DFT results

* body-centered cubic elemental tantalum, pressure: 2 GPa: PET-MAD-S 1.6 (machine-learned potential) volume 18 Å³ per atom [lab value: Ta (Im-3m) at ambient pressure: volume = 18.06 Å³/atom (diffraction)]
* Na2TlIn in F-43m: PBE+D3(BJ) volume 25 Å³ per atom
* cubic InAlO3 in Pm-3m, pressure: 4 GPa: LDA volume 9 Å³ per atom
* trigonal In3P2As in P-3m1: PET-OMAD-S (machine-learned potential) volume 21 Å³ per atom
* VRuO3 in R32: SevenNet-l3i5 (machine-learned potential) (remark: doubtful: it relaxed to a cell whose proportions differ from the given one's by over 8%) volume 11 Å³ per atom
* trigonal SnWS4 in P3m1: rev-vdW-DF2 volume 21 Å³ per atom
* trigonal MgAl2CGe in P3m1, pressure: 1.5 GPa: GGA-PBEsol volume 15 Å³ per atom
* tetragonal Hf4Ni3As8 in P-4m2: GGA-PBE volume 17 Å³ per atom
* PbFCl-type lanthanum oxide iodide: MACE-MPA-0 (machine-learned potential) volume 28 Å³ per atom [lab value: volume = 26.12 Å³/atom (diffraction)]
* GaSb in Pa-3, at 2 GPa: PET-MAD-S 1.6 (machine-learned potential) volume 26 Å³ per atom
* cubic ordered Zn0.25Cd0.75Te in P-43m: GGA-PBE volume 34 Å³ per atom
* TaMo3 in Cmmm: GGA-PBE volume 16 Å³ per atom
* YSc2AlN4 in Cm, Cm order with 46% unlike pairs: GGA-PBEsol volume 11 Å³ per atom
* monoclinic ordered CuIn0.5Ga0.5O2 in P2/m: r²SCAN volume 12 Å³ per atom
* MgZn4O5 in Cm, -2.4% biaxial strain in the (100) plane: MACE-MPA-0 (machine-learned potential) volume 12 Å³ per atom
* Sc2Se2Te in R3m, -1.5% biaxial strain in the (0001) plane: PBE+D3(BJ) volume 24 Å³ per atom
* Tb3Al in Pm-3m, +1% uniaxial strain along [111]: SevenNet-0 (machine-learned potential) volume 27 Å³ per atom
* SnSSe in P-3m1, +1% biaxial strain in the (0001) plane: PBE+D3(BJ) volume 24 Å³ per atom
* γ′-tetranickel nitride, biaxial ε∥ = -0.5%, (110) plane: GGA-PBEsol volume 10 Å³ per atom
* cubic Fe3Ni in Pm-3m: LDA (remark: doubtful) volume 10 Å³ per atom
* HfTi2C3 in C2/m: GGA-PBE volume 11 Å³ per atom
* hexagonal ordered W0.5Mo0.5Ru3 in P-6m2, biaxial ε∥ = -1%, (0001) plane: PET-OMat-S (machine-learned potential) volume 14 Å³ per atom
* pyrite-type palladium disulfide in Pa-3: GGA-PBE volume 18 Å³ per atom [lab value: PdS2 (Pbca): volume = 18.99 Å³/atom (diffraction)]
* half-Heusler ScNiSb: WC volume 18 Å³ per atom
* orthorhombic Fe2CoPt in Pmm2, biaxial ε∥ = +1.6%, (001) plane: EAM (force field) (remark: doubtful: it relaxed to a cell whose proportions differ from the given one's by over 8%) volume 12 Å³ per atom
* trigonal CaZn2Sb2 in P-3m1, biaxial ε∥ = -1.5%, (0001) plane: GGA-PBE volume 26 Å³ per atom [lab value: unstrained CaZn2Sb2 (P-3m1): volume = 25.50 Å³/atom (diffraction)]
* rhombohedral ZnHfO3 in R3c: r²SCAN volume 11 Å³ per atom
* orthorhombic CoVS4 in Cmmm: MACE-MPA-0 (machine-learned potential) volume 16 Å³ per atom
* orthorhombic SnGe2SeTe2 in Imm2, biaxial ε∥ = +1.2%, (001) plane: MACE-MPA-0 (machine-learned potential) volume 29 Å³ per atom
* orthorhombic MnFeNi in Imm2, biaxial ε∥ = +2.4%, (001) plane: MACE-MPA-0 (machine-learned potential) volume 12 Å³ per atom
* monoclinic In4AlGa3N7P in Pm, biaxial ε∥ = +1.5%, (001) plane: GGA-PBE volume 15 Å³ per atom
* β-cristobalite silicon(IV) oxide in Fd-3m: SevenNet-l3i5 (machine-learned potential) volume 17 Å³ per atom [lab value: volume = 15.04 Å³/atom (diffraction)]